LDA run on Cu6 N2 Pd1 Rh1 (P4/mmm), (2+2) SL (remark: doubtful: it includes the strain energy of another functional's geometry) finished: formation energy = 0.14 eV/atom
PET-OMAD-S (machine-learned potential) run on ScGaAlBP4 (Pm), 1 + 1 superlattice finished: shear modulus (Hill average) = 32.66 GPa, Young's modulus (Hill average) = 85.87 GPa, highest zone-centre vibration of the computed cell = 671.5 cm⁻¹, Poisson's ratio (Hill average) = 0.315, longitudinal speed of sound in a polycrystal = 6.223 km/s, transverse speed of sound in a polycrystal = 3.237 km/s
HSE06 run on Sb2 Te3, 2D form, 180°-twisted bilayer, Te-on-Te stacking finished: theoretical band gap = 0.86 eV
LDA run on C1 Hf1 N1 Ti1 (P3m1) finished: density of states within about 0.4 eV of the Fermi level = 0.378 states/eV per atom
PBE0@PBE run on InGaAl2O6 (Pm), 2 + 2 superlattice finished: theoretical band gap = 4.98 eV
PBEsol run on Cd1 Se1 Si1 Te2, 2D form (remark: doubtful) finished: density of states within about 0.2 eV of the Fermi level = 0.366 states/eV per atom
PET-OMat-S (machine-learned potential) run on Cd2 S1 Se1 (C2/m) finished: volume = 22.4 Å³/atom
MS2 run on Se2 Ti1, 2D form finished: density of states within about 0.2 eV of the Fermi level = 0.255 states/eV per atom
PBEsol run on CoPt2Ni (Pmmm) finished: formation energy = -0.09 eV/atom
PET-OMAD-S (machine-learned potential) run on In1 Sb1 Te3, 2D form (remark: doubtful: it includes the strain energy of another functional's geometry) finished: formation energy = -0.16 eV/atom
vdW-DF-C09 run on Nb1 Ta1 W4 (Cmmm), (1+1) SL finished: volume = 16.3 Å³/atom
PBE+D3(BJ) run on Pt1 Se2, 2D form, bilayer, parallel stacking, Se above subsurface Se finished: theoretical smallest direct gap = 0.804 eV
LDA run on NiBr2, sheet, two layers, turned 180°, Br over a deeper Br finished: net magnetic moment = 0.67 μB/atom
MACE-MPA-0 (machine-learned potential) run on Al3Ga3P2As4 (Pmn21), 2 + 2 superlattice finished: volume = 22.6 Å³/atom
r2SCAN run on La2Br3Cl3 (P-6), 1 + 1 superlattice finished: density = 4.458 g/cm³, mean distance to the nearest neighbour = 3.019 Å, lattice constant a = 7.773 Å, lattice constant c = 4.440 Å, mean distance from Br to its 3 nearest neighbours = 3.112 Å, mean distance from Cl to its 3 nearest neighbours = 2.978 Å
PBE run on Cl1 I1 K2 (R-3m) finished: mean electron effective mass = 0.40 m_e
PBEsol run on Br1 Cl1 Li6 O2 (P4/mmm), (2+2) SL finished: formation energy = -1.82 eV/atom
r2SCAN run on Ge1 Hf1 O8 Si1 Zr1 (P2), (2+2) SL finished: theoretical band gap = 4.74 eV
optB88-vdW run on S2 W1, 2D form, bilayer, 180° twist, S on top of W finished: electron affinity = 4.19 eV
PBE run on Al1 N2 Sc1 (P4/mmm) finished: hole mass (harmonic mean over directions) = 0.288 m_e
PBE run on DyPtBi (F-43m) finished: volume = 26.0 Å³/atom
HSE06 run on Bi2 Se1 Te2, 2D form, bilayer, 180° twist, Te on top of Bi finished: theoretical band gap = 0.90 eV
PET-OMat-S (machine-learned potential) run on FeZnSb2 (P-3m1) finished: formation energy = 0.02 eV/atom
r2SCAN+rVV10 run on Ba1 Ca2 Cl2 N2 Sr1 (R3m), (1+1) SL finished: volume = 21.6 Å³/atom
PBE+D3 run on Cl1 I1 K1 Li1 (R3m) finished: formation energy = -1.84 eV/atom
r2SCAN run on Ge1 O8 Si1 Sn1 Zr1 (Pm), (2+2) SL finished: mean electron effective mass = 0.39 m_e
r2SCAN run on chalcopyrite ZnGeAs2 finished: mean electron effective mass = 0.04 m_e
GFN1-xTB (tight binding) run on In4P2SbAs (Pmm2), 1 + 1 superlattice finished: volume = 28.6 Å³/atom
PET-MAD-S 1.6 (machine-learned potential) run on Ag1 Al1 (Pmma), (3+3) SL finished: volume = 16.5 Å³/atom; vs expt.: Ag1 Al1 (R-3m): volume = 17.18 Å³/atom (diffraction)
r2SCAN run on Cd1 Hg1 S2 (Pca21), (2+2) SL finished: density = 6.063 g/cm³, mean distance to the nearest neighbour = 2.552 Å, lattice constant a = 7.249 Å, lattice constant b = 8.356 Å, lattice constant c = 6.821 Å, mean distance from Cd to its 4 nearest neighbours = 2.549 Å
PBE+D3(BJ) run on S2 Sn1, 2D form, bilayer, 180° twist, S on top of Sn finished: binding energy of the two layers = 0.298 J/m²
SevenNet-l3i5 (machine-learned potential) run on Ge1 Hf1 O4 (Cmmm) finished: volume = 11.2 Å³/atom; vs expt.: Ge1 Hf1 O4 (I41/a): volume = 10.34 Å³/atom (diffraction)